Calculated properties

Calculations on In6P4AsSb [P3m1] with DFT (r2SCAN) yield a volume of 27.7 A^3/atom.
Calculations on V2Ta5 [R-3m] with OFR2 yield a volume of 16.5 A^3/atom.
Calculations on MgGaInO4 [R3m] with PET-OMat-S (machine-learned potential) yield a volume of 12.1 A^3/atom.
With PET-OMAD-S (machine-learned potential), we obtain for Pb2Hg2KRb3 [Pm] a volume of 40.6 A^3/atom.
With DFT (r2SCAN), we obtain for AuSbSe [C2/m] a volume of 25.9 A^3/atom.
With PET-OMat-S+D3(BJ) (machine-learned potential), we obtain for C8H6N2S6 [P21/c] (at 0.5 GPa) a volume of 12.5 A^3/atom. When C8H6N2S6 (P21/c) at ambient pressure is measured, the volume is 13.60 Å³/atom (150 K, diffraction).
With r2SCAN+D3(BJ)-ATM, we obtain for Chevrel-phase Mo3Te4 (-1% uniaxial strain parallel to [0001]) a volume of 25.6 A^3/atom. When unstrained Mo3Te4 (R-3) is measured, the volume is 24.94 Å³/atom (293 K, diffraction).
With DFT (r2SCAN), we obtain for CoMn4Nb [F-43m] (remark: doubtful) a volume of 13.0 A^3/atom.
Calculations on Bi2Cd2O7 [C2/m] with DFT-PBEsol yield a volume of 16.6 A^3/atom.
Calculations on Co7Ti [Fm-3m] ((001)-plane biaxial strain: -1.5%) with SevenNet-0 (machine-learned potential) yield a volume of 11.2 A^3/atom.
Calculations on In4PdNi3Sr4 [Pm] with DFT-PBEsol yield a volume of 22.9 A^3/atom.
With r2SCAN+rVV10, we obtain for Co3FeGe [Cmcm] (at a pressure of 6 GPa) a volume of 11.0 A^3/atom.
With DFT (r2SCAN), we obtain for LaCoO3 [Imma] (remark: doubtful) a volume of 11.4 A^3/atom. In experiments on LaCoO3 (Pm-3m), the volume is 11.15 Å³/atom (diffraction).
With DFT-PBEsol, we obtain for ZnNiSi6N6 [Fm-3m] a volume of 28.4 A^3/atom.
Calculations on InGaPSb [P2221] (+3% biaxial strain in the (001) plane) with DFT (r2SCAN) yield a volume of 28.0 A^3/atom.
With PET-OMat-S (machine-learned potential), we obtain for corundum-type Ti2O3 [R-3c] (+3% uniaxial strain along [1-100]) a volume of 10.7 A^3/atom. Measurements on unstrained Ti2O3 (R-3c) find a volume of 10.44 Å³/atom (diffraction).
With vdW-DF-cx, we obtain for Ge4SSeTe2 [Cmmm] a volume of 24.5 A^3/atom.
Calculations on SnGePb6 [Pmm2] (at a pressure of 1 GPa) with DFT-PBEsol yield a volume of 36.8 A^3/atom.
Calculations on Cu2Ni5Ti [I4/mmm] ((001)-plane biaxial strain: +0.8%) with EAM (force field) yield a volume of 11.8 A^3/atom.
Calculations on Mg3HfTi2Ag6 [Cmmm] (+1% uniaxial strain along [100]) with MACE-MPA-0 (machine-learned potential) (remark: doubtful: it relaxed to a cell whose proportions differ from the given one's by over 8%) yield a volume of 18.4 A^3/atom.
With DFT-PBEsol, we obtain for YBiO2Se [Cmcm] (+2.4% biaxial strain in the (100) plane) a volume of 18.2 A^3/atom.
Calculations on VCaAsO6 [P312] with DFT (r2SCAN) yield a volume of 11.7 A^3/atom.
With DFT (r2SCAN), we obtain for Li2ZnSi [F-43m] a volume of 13.5 A^3/atom. In the lab, Li2ZnSi (P-3m1) shows a volume of 16.06 Å³/atom (diffraction).
Calculations on C10H6N4O4 [Fmmm] (at a pressure of 1.5 GPa) with HSE06+D3(BJ) yield a volume of 9.0 A^3/atom. In experiments on C10H6N4O4 (Fmmm) at ambient pressure, the volume is 9.86 Å³/atom (293 K, diffraction).